Simulation summary

When PO2 (space group R3) (spin polarization neglected) is calculated with HSE06 hybrid DFT, the calculated least direct gap is 6.77 eV and the density is 2.06 g/cm³. Measurements on PO2 (orthorhombic) find a density of 2.539 g/cm³ (293 K).
We ran r2SCAN meta-GGA on SiP (space group Fm-3m) and found that its volume is 15.2 Å³ per atom. When SiP (Cmc21) is measured, the volume is 20.64 Å³/atom (293 K, diffraction).
We ran r2SCAN meta-GGA on Ca4NiAu (space group Pmc21) and found that its formation energy is -0.32 eV per atom.
We ran r2SCAN meta-GGA on Rh3Tl2S2 (space group R-3m) and found that its magnetic moment is 0.00 μB per atom.
When Li2TiO3 (space group Immm) is calculated with r2SCAN meta-GGA, the volume is 8.6 Å³ per atom. Measurements on Li2TiO3 (C2/c) find a volume of 8.86 Å³/atom (diffraction).
We ran r2SCAN, from the Fermi surface on YSc3Ge4 (space group Pmm2) and found that its mean plasma frequency is 3.87 eV.
When Lu6MoSb2 (space group P-62m) is calculated with r2SCAN+rVV10, the formation energy is -0.60 eV per atom.
We ran r2SCAN+rVV10 on SrV2O6 (space group Pnma) and found that its formation energy is -2.87 eV per atom.
We ran r2SCAN meta-GGA on NiCuAl2Si2 (space group P-4m2) and found that its formation energy is -0.34 eV per atom.
When HgI4 (space group C2/c) is calculated with r2SCAN+rVV10, the width of the clear window above the lowest plasmon is 1.47 eV, the width of the hyperbolic range of photon energy is 2.01 eV, the chroma C* is 13, the lightness L* is 61, the redness a* is 8 and the yellowness b* is 11.
When Na2SiS3 (space group Cmc21) is calculated with r2SCAN meta-GGA (remark: without LO-TO splitting), the highest zone-center phonon is 579 cm⁻¹.
We ran r2SCAN+rVV10 on Ba2AuHgSb2 (space group P-6m2) and found that its formation energy is -0.90 eV per atom.